SnTe3 (P4/mmm)
functional: SevenNet-0 (machine-learned potential)
volume: 32.5 Å³ per atom

BrNTh (P4/nmm)
functional: PET-MAD-S 1.6 (machine-learned potential)
volume: 21.8 Å³ per atom

CdS3Te2Zn4 (R3m), P = 4 GPa
functional: r2SCAN+rVV10+SOC
volume: 22.6 Å³ per atom

Rb2PbBrI3 (Immm)
functional: r²SCAN
volume: 49.3 Å³ per atom

Al3As2GaPSb (Pm)
functional: HSE06
volume: 23.8 Å³ per atom

Ni6Si4Zr (P-6m2)
functional: r²SCAN
volume: 12.0 Å³ per atom

Cs3F2I (P-3m1)
functional: SevenNet-0+D3(BJ) (machine-learned potential)
volume: 35.2 Å³ per atom

AsCd2Sb3Sn2 (C2), [100] axis strained uniaxially by -1.5%
functional: GAM
volume: 36.1 Å³ per atom

PbS2Sn (Cm)
functional: LDA
volume: 24.8 Å³ per atom

YRhAu2 (I4/mmm)
functional: MACE-MPA-0 (machine-learned potential)
volume: 18.7 Å³ per atom

ZnCd3STe3 (P3m1)
functional: r²SCAN
volume: 31.2 Å³ per atom

Ga2Mg2SrZn2 (R-3m)
functional: PBEsol
volume: 20.8 Å³ per atom

Al3GaInN5 (R3m)
functional: r2SCAN+rVV10
volume: 11.5 Å³ per atom

As3B2GaInSb (Cm)
functional: r²SCAN
volume: 20.3 Å³ per atom

HP1-S2Si
functional: MACE-MPA-0+D3(BJ) (machine-learned potential)
volume: 23.2 Å³ per atom
measured: S2Si (I-42d): volume 21.34 Å³/atom (diffraction)

MgHg2Zn2S5 (Imm2)
functional: LDA+U
volume: 21.4 Å³ per atom

GaLa3Pb2 (P-3m1)
functional: PET-MAD-S 1.6 (machine-learned potential)
volume: 31.0 Å³ per atom

Cd2MgO3 (P-3m1), ε_biax = +1.5% in the (0001) plane
functional: PBEsol
volume: 12.0 Å³ per atom

AgBr2Rb (P4/nmm)
functional: r²SCAN
volume: 34.3 Å³ per atom

S2Sb2Te (C2/m)
functional: rVV10
volume: 28.0 Å³ per atom

ordered Sn0.125Ge0.75Si0.125 (I-4), ε_biax = +2% in the (001) plane
functional: r²SCAN
volume: 24.4 Å³ per atom

YNbSe4 (C2/c), +1% biaxial strain in the (010) plane
functional: r²SCAN
volume: 25.2 Å³ per atom

Si3Y2 (Fdd2)
functional: PBEsol
volume: 18.8 Å³ per atom

AuF4Na (I4/mcm)
functional: HSE06
volume: 14.4 Å³ per atom
measured: volume 13.90 Å³/atom (diffraction)